- B6As (space group R-3m): r2SCAN+rVV10, harmonic lowest optical phonon at Γ (negative if imaginary) by r2SCAN 238 cm⁻¹, highest phonon at Γ without the LO shift by r2SCAN 1026 cm⁻¹, lowest phonon among the waves that double the cell (negative if imaginary) by r2SCAN 143 cm⁻¹, most imaginary phonon (negative, or 0 if there is none) by r2SCAN 0 cm⁻¹, top of the phonon spectrum by r2SCAN 1038 cm⁻¹, mean phonon frequency by r2SCAN 653 cm⁻¹
- SrO2 (space group #1): r2SCAN, harmonic lowest optical phonon at Γ (negative if imaginary) by r2SCAN 49 cm⁻¹, highest phonon at Γ without the LO shift by r2SCAN 1062 cm⁻¹, lowest phonon among the waves that double the cell (negative if imaginary) by r2SCAN 21 cm⁻¹, most imaginary phonon (negative, or 0 if there is none) by r2SCAN 0 cm⁻¹, top of the phonon spectrum by r2SCAN 1067 cm⁻¹, mean phonon frequency by r2SCAN 291 cm⁻¹; vs measured: SrO2 (I4/mmm): highest zone-centre phonon 865 cm⁻¹ (powder, Raman)
- Mg2SiO4 (space group #1): r2SCAN, harmonic lowest optical phonon at Γ (negative if imaginary) by r2SCAN 71 cm⁻¹, highest phonon at Γ without the LO shift by r2SCAN 1229 cm⁻¹, lowest phonon among the waves that double the cell (negative if imaginary) by r2SCAN 39 cm⁻¹, most imaginary phonon (negative, or 0 if there is none) by r2SCAN 0 cm⁻¹, top of the phonon spectrum by r2SCAN 1274 cm⁻¹, mean phonon frequency by r2SCAN 466 cm⁻¹; vs measured: Mg2SiO4 (spinel, Fd-3m): highest zone-centre phonon 837 cm⁻¹ (powder, micro-Raman)
- AgPt2S3 (space group P-3m1), element: Ag: r2SCAN, harmonic lowest optical phonon at Γ (negative if imaginary) by r2SCAN 63 cm⁻¹, highest phonon at Γ without the LO shift by r2SCAN 357 cm⁻¹, lowest phonon among the waves that double the cell (negative if imaginary) by r2SCAN 14 cm⁻¹, most imaginary phonon (negative, or 0 if there is none) by r2SCAN 0 cm⁻¹, top of the phonon spectrum by r2SCAN 374 cm⁻¹, mean phonon frequency by r2SCAN 206 cm⁻¹
- Ag2ZnSiS4 (space group #1): r2SCAN, harmonic lowest optical phonon at Γ (negative if imaginary) by r2SCAN 33 cm⁻¹, highest phonon at Γ without the LO shift by r2SCAN 522 cm⁻¹, lowest phonon among the waves that double the cell (negative if imaginary) by r2SCAN 29 cm⁻¹, most imaginary phonon (negative, or 0 if there is none) by r2SCAN 0 cm⁻¹, top of the phonon spectrum by r2SCAN 532 cm⁻¹, mean phonon frequency by r2SCAN 216 cm⁻¹
- half-Heusler YNiBi (space group F-43m): r2SCAN, harmonic lowest optical phonon at Γ (negative if imaginary) by r2SCAN 148 cm⁻¹, highest phonon at Γ without the LO shift by r2SCAN 180 cm⁻¹, lowest phonon among the waves that double the cell (negative if imaginary) by r2SCAN 73 cm⁻¹, most imaginary phonon (negative, or 0 if there is none) by r2SCAN 0 cm⁻¹, top of the phonon spectrum by r2SCAN 195 cm⁻¹, mean phonon frequency by r2SCAN 134 cm⁻¹
- VPO5 (space group #11): r2SCAN, harmonic lowest optical phonon at Γ (negative if imaginary) by r2SCAN 39 cm⁻¹, highest phonon at Γ without the LO shift by r2SCAN 1196 cm⁻¹, lowest phonon among the waves that double the cell (negative if imaginary) by r2SCAN -24 cm⁻¹, most imaginary phonon (negative, or 0 if there is none) by r2SCAN -24 cm⁻¹, top of the phonon spectrum by r2SCAN 1222 cm⁻¹
- MoS4 (space group #1): r2SCAN+rVV10, harmonic lowest optical phonon at Γ (negative if imaginary) by r2SCAN 21 cm⁻¹, highest phonon at Γ without the LO shift by r2SCAN 481 cm⁻¹, lowest phonon among the waves that double the cell (negative if imaginary) by r2SCAN -24 cm⁻¹, most imaginary phonon (negative, or 0 if there is none) by r2SCAN -24 cm⁻¹, top of the phonon spectrum by r2SCAN 481 cm⁻¹
- Ca4AgO5 (space group #12): harmonic phonons (r2SCAN, with PBEsol+U's Born charges) lowest optical phonon at Γ (negative if imaginary) by r2SCAN 81 cm⁻¹, highest phonon at Γ without the LO shift by r2SCAN 539 cm⁻¹, lowest phonon among the waves that double the cell (negative if imaginary) by r2SCAN 37 cm⁻¹, most imaginary phonon (negative, or 0 if there is none) by r2SCAN 0 cm⁻¹, top of the phonon spectrum by r2SCAN 558 cm⁻¹, mean phonon frequency by r2SCAN 284 cm⁻¹
- LiSi3N4 (space group #36): r2SCAN, harmonic lowest optical phonon at Γ (negative if imaginary) by r2SCAN 98 cm⁻¹, highest phonon at Γ without the LO shift by r2SCAN 1215 cm⁻¹, lowest phonon among the waves that double the cell (negative if imaginary) by r2SCAN 65 cm⁻¹, most imaginary phonon (negative, or 0 if there is none) by r2SCAN 0 cm⁻¹, top of the phonon spectrum by r2SCAN 1223 cm⁻¹, mean phonon frequency by r2SCAN 567 cm⁻¹
- RbW4O12 (space group #229): r2SCAN, harmonic lowest optical phonon at Γ (negative if imaginary) by r2SCAN -86 cm⁻¹, highest phonon at Γ without the LO shift by r2SCAN 938 cm⁻¹, lowest phonon among the waves that double the cell (negative if imaginary) by r2SCAN -59 cm⁻¹, most imaginary phonon (negative, or 0 if there is none) by r2SCAN -86 cm⁻¹, top of the phonon spectrum by r2SCAN 997 cm⁻¹
- Nb2N3 (space group #62): r2SCAN, harmonic lowest optical phonon at Γ (negative if imaginary) by r2SCAN 114 cm⁻¹, highest phonon at Γ without the LO shift by r2SCAN 770 cm⁻¹, lowest phonon among the waves that double the cell (negative if imaginary) by r2SCAN -80 cm⁻¹, most imaginary phonon (negative, or 0 if there is none) by r2SCAN -80 cm⁻¹, top of the phonon spectrum by r2SCAN 770 cm⁻¹
- hexagonal-diamond Ge: r2SCAN, harmonic lowest optical phonon at Γ (negative if imaginary) by r2SCAN 59 cm⁻¹, highest phonon at Γ without the LO shift by r2SCAN 295 cm⁻¹, lowest phonon among the waves that double the cell (negative if imaginary) by r2SCAN 53 cm⁻¹, most imaginary phonon (negative, or 0 if there is none) by r2SCAN 0 cm⁻¹, top of the phonon spectrum by r2SCAN 295 cm⁻¹, mean phonon frequency by r2SCAN 191 cm⁻¹; vs measured: highest zone-centre phonon 299 cm⁻¹ (4-layer polytype, powder, Raman)
- CuS2 (space group C2/m): r2SCAN+rVV10, harmonic lowest optical phonon at Γ (negative if imaginary) by r2SCAN 72 cm⁻¹, highest phonon at Γ without the LO shift by r2SCAN 533 cm⁻¹, lowest phonon among the waves that double the cell (negative if imaginary) by r2SCAN 46 cm⁻¹, most imaginary phonon (negative, or 0 if there is none) by r2SCAN 0 cm⁻¹, top of the phonon spectrum by r2SCAN 533 cm⁻¹, mean phonon frequency by r2SCAN 208 cm⁻¹; vs measured: CuS2 (Pa-3): highest zone-centre phonon 512 cm⁻¹ (powder, Raman scattering in a diamond anvil cell)
- CaMgMo2N4 (space group #164): r2SCAN, harmonic lowest optical phonon at Γ (negative if imaginary) by r2SCAN 119 cm⁻¹, highest phonon at Γ without the LO shift by r2SCAN 783 cm⁻¹, lowest phonon among the waves that double the cell (negative if imaginary) by r2SCAN 74 cm⁻¹, most imaginary phonon (negative, or 0 if there is none) by r2SCAN 0 cm⁻¹, top of the phonon spectrum by r2SCAN 784 cm⁻¹, mean phonon frequency by r2SCAN 433 cm⁻¹